Ti2Sn3S10 in P-3m1, no. 164
functional: HSE06+D3(BJ)
computed smallest direct gap: 1.340 eV
hole mass (harmonic mean over directions): 0.838 m_e
shear modulus (Hill average): 30.52 GPa
Young's modulus (Hill average): 74.93 GPa
elastic constant C11: 155.8 GPa
elastic constant C12: 36.28 GPa

AgSc2AsSe2 in I-4m2, no. 119
functional: HSE06 hybrid DFT
computed smallest direct gap: 2.424 eV

boron nitride in Fmm2, no. 42
functional: GLLB-SC
computed smallest direct gap: 7.258 eV
experimental value: BN (hexagonal (layered), P63/mmc): smallest direct gap = 6.42 eV (film, 300 K, photocurrent excitation spectroscopy)

Pb2CdS2Se in P-3m1, no. 164, pressurized to 1 GPa
functional: HSE12s
computed smallest direct gap: 1.236 eV

RbLuTe2 in R-3m
functional: HSE06 hybrid DFT
computed smallest direct gap: 2.963 eV

lanthanum lutetium oxide in R-3, no. 148
functional: rev-vdW-DF2
computed smallest direct gap: 4.076 eV
experimental value: LaLuO3 (Pnma): optical gap = 5.6 eV (at an unstated temperature, on a single crystal)

PdSe2Br2Cl4 in P-1, no. 2
functional: r²SCAN+rVV10
computed smallest direct gap: 1.852 eV

In2PbBr6 in R3
functional: vdW-DF3-opt2
computed smallest direct gap: 2.157 eV

Fr2CsH3 in I4/mmm, no. 139, keeping the Fr2RbH3 lattice
functional: HSE06 hybrid DFT
computed smallest direct gap: 2.871 eV

Cd5SSe3Te in R3m, no. 160
functional: mTASK
computed smallest direct gap: 1.460 eV

lithium hexafluorogermanate in P-31m, no. 162
functional: vdW-DF2
computed smallest direct gap: 5.196 eV

BeCdGe2As4 in I-42m, no. 121, keeping the BeZnGe2As4 lattice
functional: HSE06 hybrid DFT
computed smallest direct gap: 0.496 eV

MgCd2Te3 in Cc, no. 9
functional: HISS+SOC
computed smallest direct gap: 2.160 eV

Ga5AlP4As2 in P3m1, no. 156, uniaxial strain ∥ [11-20]: +1%
functional: HSE06 hybrid DFT
computed smallest direct gap: 1.599 eV
energy relative to the unstrained cell: 0.827 meV/atom
uniaxial stress, positive in tension: 1.217 GPa

brownmillerite Sr2In2O5 in Ima2, no. 46, uniaxial strain ∥ [100]: -1.6%
functional: r²SCAN+D3(BJ)+SOC
computed smallest direct gap: 1.536 eV

ZnIn3SbTe4 in P1, no. 1, keeping the ZnIn3AsTe4 lattice
functional: HSEsol
computed smallest direct gap: 1.447 eV

palladium diphosphide in C2/c, no. 15, keeping the NiP2 lattice
functional: HSE06 hybrid DFT
computed smallest direct gap: 1.298 eV

BaBeGeO4 in Cm, no. 8, keeping the BaBeSiO4 lattice
functional: DD-PBE0
computed smallest direct gap: 7.324 eV

HgCd2S2Se in Imm2
functional: r2SCAN meta-GGA
computed smallest direct gap: 0.631 eV

Rb2K2SeS in Pmn2_1, no. 31
functional: CAM-B3LYP
computed smallest direct gap: 5.701 eV

In5P2As2Sb in I-4m2, no. 119
functional: HSE06 hybrid DFT
computed smallest direct gap: 0.477 eV

CaLa2ZrO6 in R3
functional: DFT (PBEsol)
computed smallest direct gap: 4.448 eV

Sc2InN3 in P-3m1, no. 164, -3.6% equibiaxial strain in (0001)
functional: GW (G0W0@r²SCAN)
computed smallest direct gap: 3.032 eV

Cd5Se3Te2 in Imm2, no. 44, -0.8% equibiaxial strain in (010)
functional: DD-r²SCANH+SOC
computed smallest direct gap: 1.445 eV
experimental value: CdSe0.6Te0.4 (hexagonal, P63mc): band gap = 1.55 eV (film, optical absorption)

Mg2S3O in P2_1, no. 4
functional: DD-PBE0
computed smallest direct gap: 3.367 eV

monoclinic copper germanium sulfide
functional: HLE16
computed smallest direct gap: 0.797 eV
experimental value: band gap = 1.59 eV (exciton photoluminescence)

IrSbP in P21/c
functional: r2SCAN meta-GGA
computed smallest direct gap: 1.152 eV

AgRhSe2 in R-3m, no. 166
functional: r2SCAN meta-GGA
remark: doubtful: the gap is so narrow that the bands may be crossed or inverted
computed smallest direct gap: 0.492 eV

wurtzite-kesterite silver zinc tin sulfide, +0.75% equibiaxial strain in (001)
functional: PBEsol+D3
computed smallest direct gap: 0.601 eV

InBN2 in I-42d, no. 122
functional: r2SCAN meta-GGA
computed smallest direct gap: 2.211 eV

Cs3Au2I in Immm, no. 71
functional: HSE06 hybrid DFT
computed smallest direct gap: 3.356 eV

NaCl-type strontia, -1.2% equibiaxial strain in (110)
functional: HSE12s
computed smallest direct gap: 5.057 eV
experimental value: unstrained SrO (NaCl type, Fm-3m): smallest direct gap = 5.79 eV (single crystal, 2 K, direct gap at X point)